Calculated properties

FeNi5 (space group Pmmm, No. 47)
functional: EAM (force field)
cell volume per atom: 11.0 Å^3/atom

NbCo4Pt (space group F-43m, No. 216)
functional: MACE-MPA-0 (machine-learned potential)
cell volume per atom: 12.6 Å^3/atom

bismuth iridate (Bi2Ir2O7) (space group Fd-3m, No. 227)
functional: PET-MAD-S 1.6 (machine-learned potential)
cell volume per atom: 12.6 Å^3/atom

Ag (space group Im-3m), at 5 GPa
functional: EAM (force field)
cell volume per atom: 16.4 Å^3/atom
experimental value: Ag (Fm-3m) at ambient pressure: volume 16.87 Å³/atom (diffraction)